DFT results

| compound | symmetry | case | theory | remark | result | measured |
|---|---|---|---|---|---|---|
| Nb13Co11Ge12 | Pm | neutral niobium vacancy (V_Nb), niobium-rich environment | r2SCAN meta-GGA | - | defect formation enthalpy ΔHf -0.18 eV | - |
| Sr3HfO5 | P4/mbm | - | r2SCAN+rVV10 | - | volume per atom 15.7 Å^3/atom | - |
| Cu5Zn4Si | I4/mmm | - | r2SCAN meta-GGA | - | incompressibility 132 GPa | - |
| BeHfO3 | Pnma | - | r2SCAN meta-GGA | - | magnetic moment 0.00 μB/atom | - |
| LaBiO4 | C2/c | - | r2SCAN meta-GGA | - | incompressibility 122 GPa | - |
| LaAgO2 | R-3m | - | derived from a search for surface states (r2SCAN) | - | fraction of the bulk semilocal band gap retained at the surface 89 % | - |
| LuNiAs | Pnma | - | r2SCAN meta-GGA | - | ΔHf -1.05 eV atom⁻¹ | - |
| SnGe2S6 | Fdd2 | (010) surface plane | r2SCAN+rVV10 | perhaps lowered by a distortion | E_surf 0.38 J/m² | - |
| Al5O6(AsO4) | Pmn21 | - | G0W0 from r2SCAN (with r2SCAN's spin-orbit coupling added) | - | smallest direct bandgap in single-shot GW (G₀W₀) with spin–orbit effects 7.40 eV | - |
| Er8AgAl7O24 | P-1 | - | r2SCAN0 | - | ΔHf -3.50 eV atom⁻¹ | - |
| Co2CrN3 | Imm2 | - | r2SCAN meta-GGA | - | ΔHf -0.17 eV atom⁻¹ | - |
| Li3Ga3As4O12 | I-43d | - | G0W0 with spin-orbit coupling | - | calculated energy gap 6.86 eV | - |
| ScGeBi | Cmcm | (010) surface plane | r2SCAN meta-GGA | - | E_surf 0.12 J/m² | - |
| CsTa4Si8N16 | P-6m2 | - | r2SCAN+rVV10 | - | shear modulus 50 GPa; tensile modulus 129 GPa | - |
| CuAu-I GaAlAs2 | - | - | r2SCAN+rVV10 | - | calculated energy gap 1.47 eV | - |
| SrCaZn2O4 | P21/m | (101) surface plane | the study of adsorption in HSE06+D4 (starting from r2SCAN's structures) | - | adsorption energy of hydrogen from HSE06 with the D4 dispersion correction 0.35 eV | - |
| YCoGe | P4/nmm | non-spin-polarized | r2SCAN meta-GGA | - | calculated energy gap 0.00 eV | YCoGe (Pnma): band gap 0 eV (a metal, no gap) |
| Sc3Ti4MoN8 | R-3m | (01-12) surface | RPBE | - | CO adsorption energy (RPBE) -1.36 eV | - |
| Hf5TiN8 | I-4 | non-spin-polarized | r2SCANh | - | volume per atom 10.5 Å^3/atom | - |
| Zr9Au4C6 | R-3m | - | r2SCAN meta-GGA | - | calculated energy gap 0.00 eV | - |
| Ni3Pt2Te | P4/nmm | - | r2SCAN meta-GGA | the magnetic order is undecided | magnetic moment 0.42 μB/atom | - |
| Tl2ThTe3 | P63/mcm | - | r2SCAN+rVV10 | - | volume per atom 37.1 Å^3/atom | - |
| Al2SbAs | I-42d | (110) surface plane | r2SCAN+rVV10 | - | IP 5.35 eV | - |
| Ti2GaGeC | Pnma | (001) surface plane | r2SCAN meta-GGA | - | work function φ 4.07 eV | - |
| CoFeN2 | I-42d | - | r2SCAN meta-GGA | - | magnetic moment 0.00 μB/atom | - |
| CaNi3O6 | R-3 | - | r2SCAN+U | - | ΔHf -1.42 eV atom⁻¹ | - |
| Rb2GeBr4 | P-1 | - | r2SCAN meta-GGA | - | D_calc 3.31 g/cm^3; cohesive energy per atom 2.90 eV atom⁻¹ | - |
| YRu2Si2 | I4/mmm | - | r2SCAN meta-GGA | - | D_calc 6.97 g/cm^3; decomposition energy ΔEd (compound minus competing phases) -172 meV/atom; cohesive energy per atom 6.18 eV atom⁻¹; D(EF) 0.42 per eV per atom | - |
| Hf4Zr5 | P63/mmc | - | DFT (PBEsol) | - | incompressibility 105 GPa | - |
| AcFe9Si4 | P63/mmc | - | r2SCAN meta-GGA | - | D_calc 7.30 g/cm^3; decomposition energy ΔEd (compound minus competing phases) 12 meV/atom; cohesive energy per atom 4.85 eV atom⁻¹; D(EF) 0.70 per eV per atom | - |
| MgUHf22O24N16 | Pm | - | r2SCANh | - | calculated energy gap 2.63 eV | - |
| MgCd2O3 | P-3m1 | - | HSE06 hybrid DFT | - | calculated energy gap 1.70 eV | - |